DFT results

Task: estimate the r²SCAN+D3(BJ) result for Y₂ReO₅ [No. 85].
Answer: volume per atom 12.5 Å3/atom

Task: estimate the PBE result for AuSn8Sb [C222] (at 4 GPa).
Answer: volume per atom 26.3 Å3/atom

Q: What does PBEsol give for silver(I) sulfide [No. 225]?
A: The volume per atom is 18.8 Å3/atom.
Experimentally, Ag2S (P21/c) has a volume of 17.97 Å³/atom (diffraction).

Q: What does PET-OMat-S (machine-learned potential) give for HfZr5N6 [P-6m2] (-2.4% biaxial strain in the (11-20) plane)?
A: The volume per atom is 11.7 Å3/atom.

Q: What does PET-OMAD-S (machine-learned potential) give for InGa2P3 [Cmc21] (-1% uniaxial strain along [100])?
A: The volume per atom is 21.7 Å3/atom.

Task: estimate the PBE result for NiCuAl₂ [No. 123] (biaxially strained by -1% in the (001) plane).
Answer: volume per atom 12.6 Å3/atom

Q: What does AM05 give for B2 SiRu (biaxially strained by -0.8% in the (001) plane)?
A: The volume per atom is 12.2 Å3/atom.

Q: What does PBEsol give for LiPbBr₃ [No. 221]?
A: The volume per atom is 39.8 Å3/atom.

Q: What does PBEsol give for Si4GeSn3 [Cmm2] (+0.8% biaxial strain in the (001) plane)?
A: The volume per atom is 25.5 Å3/atom.

Task: estimate the SevenNet-l3i5 (machine-learned potential) result for GaSc₃O₆ [No. 146].
Answer: volume per atom 11.5 Å3/atom

Q: What does MACE-MPA-0 (machine-learned potential) give for NiPt [No. 187]?
A: The volume per atom is 13.6 Å3/atom.

Task: estimate the GFN1-xTB (tight binding) result for gray tin (tin) (biaxially strained by -1.5% in the (001) plane).
Answer: volume per atom 34.1 Å3/atom
As measured, unstrained Sn (Fd-3m) has a volume of 34.19 Å³/atom (diffraction).